DFT results

crystal; symmetry; system; experiment; method; result
Li2O (lithia); Pnma, #62; -; Li2O (Fm-3m): density 2.013 g/cm³ (given as specific gravity); HSE; "length of lattice vector a 5.046 Å; unit-cell edge length b 3.085 Å; unit-cell parameter c 5.814 Å; calculated density 2.193 g cm⁻³; mean nearest-neighbour distance 1.938 Å; shortest O–neighbor distance in the first coordination shell 1.938 Å"
tetragonal scheelite BVO; -; -1% [001] uniaxial strain; unstrained BiVO4 (Pbcn): volume 13.51 Å³/atom (diffraction); GGA-PBEsol; atomic volume 12.5 Å³/atom
MgTiCuIn; P4mm, #99; -; -; GGA-PBEsol; atomic volume 17.2 Å³/atom
NbPdAl; I4mm; -; -; r2SCAN+SOC; E_form -0.61 eV atom⁻¹
Ti3Mo3Ge2Si; P-62m, #189; +2% [0001] uniaxial strain; -; mBEEF; "N(E) within ~0.2 eV of E_F 0.828 states/eV per atom; energy relative to the unstrained structure 3.387 meV/atom; axial stress under uniaxial loading (tensile positive) 3.720 GPa"
YAgS2; P3m1, #156; -; -; GGA-PBEsol; Debye temperature from elastic constants 237.2 K
SrSn2SbAs; C2/m, #12; -; -; r2SCAN+rVV10; E_form -0.56 eV atom⁻¹
YScPdZn; Amm2; -; -; GGA-PBEsol; atomic volume 20.2 Å³/atom